Crystal  Space group  System  experiment  Method  Result
NiTi  Pnma, #62  Nb(Ti) defect, 1 in every 16 substituted  -  GGA-PBEsol  density of states N(E) averaged over approximately E_F ± 0.4 eV 0.989 states/eV per atom
Mg₅HfAu₆  P1̄, #2  neutral Va(Mg) defect (site 3 of 3), 24-atom supercell  -  GGA-PBEsol  density of states N(E) averaged over approximately E_F ± 0.4 eV 0.387 states/eV per atom
RbCo₂Se₂  I4/mmm, #139  -  ordered moment 0.59 μB (single crystal, for Co, SQUID-VSM magnetisation)  LDA  density of states N(E) averaged over approximately E_F ± 0.4 eV 0.945 states/eV per atom; spin polarisation near the Fermi level 18.63 %; maximum spin magnetic moment on a single atom 0.685 μ_B
Ca₂RhPt₃Si₄  C222, #21  Sr(Ca) defect, 1 in every 6 substituted  -  GGA-PBEsol  density of states N(E) averaged over approximately E_F ± 0.4 eV 0.399 states/eV per atom
SnGe6Si  Cm  -  -  revTPSS  density of states N(E) averaged over approximately E_F ± 0.4 eV 0.055 states/eV per atom
HfTa2Nb3C6  P3m1  -  -  GGA-PBEsol  density of states N(E) averaged over approximately E_F ± 0.4 eV 0.323 states/eV per atom
Mo5Ru8Co  Cm  Pb substituting for Mo (next to 8 Mo and 4 Ru), 1 in 15  -  GAM  density of states N(E) averaged over approximately E_F ± 0.4 eV 1.035 states/eV per atom
MgPd₅Bi  P4/mmm, #123  neutral Mgᵢ defect, 28-atom supercell  -  GGA-PBEsol  density of states N(E) averaged over approximately E_F ± 0.4 eV 0.363 states/eV per atom